KMgSbCl$_6$ in P312
functional: PBEsol+D3
volume: 27.6 Å³/atom

SnHfO$_4$ in Pmmm
functional: HISS
volume: 12.1 Å³/atom

HgSn in Pm$\bar{3}$m
functional: DFT-r2SCAN
remark: doubtful
volume: 25.8 Å³/atom

Ti$_4$In in Immm
functional: SCAN+rVV10
volume: 17.8 Å³/atom

Ti$_3$Os in Immm
functional: r2SCAN+rVV10
volume: 15.6 Å³/atom

Nb2MoAu2 in I4/mmm
functional: r2SCAN-L
volume: 17.4 Å³/atom

A15 Cr$_3$Si
functional: DFT-PBEsol
volume: 11.1 Å³/atom
experiment: volume 11.81 Å³/atom (diffraction)

TaSe2 in R-3m, +2% biaxial strain in the (0001) plane
functional: HSE06+D3(BJ)
volume: 21.4 Å³/atom
experiment: unstrained TaSe2 (P63/mmc): volume 21.58 Å³/atom (diffraction)

stannite-type CuZn$_2$InS$_4$, +2.4% strain applied along the [110] axis
functional: PET-MAD-S 1.6 (machine-learned potential)
volume: 20.6 Å³/atom

CdRh2In in Fm-3m
functional: DFT (LDA)
volume: 15.7 Å³/atom

Ti$_6$O in P$\bar{3}$1m, (11$\bar{2}$0) plane strained biaxially by -2%
functional: DFT-HSE06
volume: 14.7 Å³/atom
experiment: unstrained Ti6O (P-31m): volume 15.43 Å³/atom (diffraction)

Nb2AlC in R-3m, +1.5% biaxial strain in the (0001) plane
functional: DFT-r2SCAN
volume: 15.1 Å³/atom

Zr2Au in I4/mcm
functional: EAM (force field)
volume: 22.6 Å³/atom
experiment: Zr2Au (I4/mmm): volume 20.52 Å³/atom (diffraction)

BaPBiO$_6$ in P312
functional: PBEsol+U
volume: 14.5 Å³/atom

BeCd$_2$Zn$_2$Te$_5$ in R3m
functional: HISS
volume: 29.7 Å³/atom

antiperovskite Er$_3$InN
functional: MACE-MPA-0 (machine-learned potential)
volume: 21.7 Å³/atom
experiment: volume 21.25 Å³/atom (diffraction)

LaRh$_3$Ga$_2$ in P6/mmm
functional: DFT-r2SCAN
volume: 17.5 Å³/atom

LiZnPO$_4$ in I$\bar{4}$
functional: AM05
volume: 12.0 Å³/atom
experiment: LiZnPO4 (Cc): volume 12.02 Å³/atom (diffraction)

TiNbAu in P4/nmm, at 4 gigapascals
functional: DFT-HSE06
volume: 16.7 Å³/atom

PdSiSO$_2$ in Pmma, at 4 gigapascals
functional: DFT (LDA)
volume: 11.1 Å³/atom

Sr3TiAl2O9 in P-3m1, +1% biaxial strain in the (0001) plane
functional: DFT-PBEsol
volume: 11.3 Å³/atom

W2SnSe5Te in Cm
functional: optPBE-vdW
volume: 25.2 Å³/atom

MnAgZnIn in P4mm, -2.25% uniaxial strain along [110]
functional: DFT-HSE06
remark: doubtful: it relaxed to a cell whose proportions differ from the given one's by over 8%
volume: 17.8 Å³/atom

Pb5HgSe3Te3 in P3m1
functional: DFT-r2SCAN
volume: 30.9 Å³/atom